DFT results

intermetallic Ag<sub>4</sub>Al<sub>3</sub> (I4mm) by BEEF-vdW => theoretical band-gap energy 0.00 eV
intermetallic SrMg<sub>2</sub>Cd<sub>6</sub> (Immm) by MACE-MPA-0 (machine-learned potential) => lowest zone-centre optic mode frequency (negative when imaginary) 43.00 1/cm
intermetallic Ir<sub>2</sub>AuCu<sub>21</sub> (P2/m) by PET-OMat-S (machine-learned potential) => Voigt–Reuss–Hill shear modulus 48.84 GPa, modulus of elasticity (Hill average) 132.4 GPa, ν (Hill average) 0.355, longitudinal wave velocity of the polycrystalline aggregate 4.509 km/s, shear sound speed (polycrystalline) 2.137 km/s, Debye temperature Θ<sub>D</sub> from the average sound velocity 309.3 K
Y2FeO4 (I4/mmm), at 4 GPa by r2SCAN meta-GGA => cell volume per atom 11.8 Å^3/atom
Ce2NOCl (P3m1) by SevenNet-l3i5 (machine-learned potential) => lowest zone-centre optic mode frequency (negative when imaginary) 95.89 1/cm
C<sub>14</sub>H<sub>12</sub>O<sub>8</sub>S<sub>4</sub> (P-1), +3.6% uniaxial strain along [100] by HSE06+D3(BJ) (remark: doubtful) => hole effective mass m<sub>h</sub>* harmonically averaged over directions 2.254 m_0
Ca2SiS4 (P21/m) by revTPSS => theoretical band-gap energy 2.62 eV
MoWIr4Al2 (P4/mmm) by TM (remark: doubtful: it includes the strain energy of another functional's geometry) => formation energy per atom -0.61 eV atom⁻¹
silver chromium tin sulfide Ag<sub>2</sub>Cr<sub>2</sub>SnS<sub>6</sub> (C2) by GGA-PBEsol => electron effective mass m* 0.80 m_0
potassium uranium copper sulfide KUCuS<sub>3</sub> (Cmcm), +1.5% uniaxial strain along [001] by GGA-PBEsol => total magnetic moment per atom 0.33 μB/atom
SrTlO6Cl (P312) by MN15-L => electron effective mass m* 0.39 m_0
potassium lithium thallium antimonide KLiTlSb (R3m) by HSE06 hybrid DFT => formation energy per atom -0.44 eV atom⁻¹
Pd3Zn2In (P4/mmm) by HSE06 hybrid DFT => theoretical band-gap energy 0.00 eV
Kr (krypton) (P6<sub>3</sub>/mmc) by r²SCAN+rVV10 => hole effective mass m<sub>h</sub>* harmonically averaged over directions 1.978 m_0
SrLaLiSTe<sub>2</sub> (Cmcm) by HSE06 hybrid DFT => theoretical band-gap energy 1.68 eV
C<sub>6</sub>H<sub>14</sub>O<sub>5</sub> (C2) by PET-OMat-S+D3(BJ) (machine-learned potential) => cell volume per atom 7.5 Å^3/atom; vs observed: volume 7.92 Å³/atom (296 K, diffraction)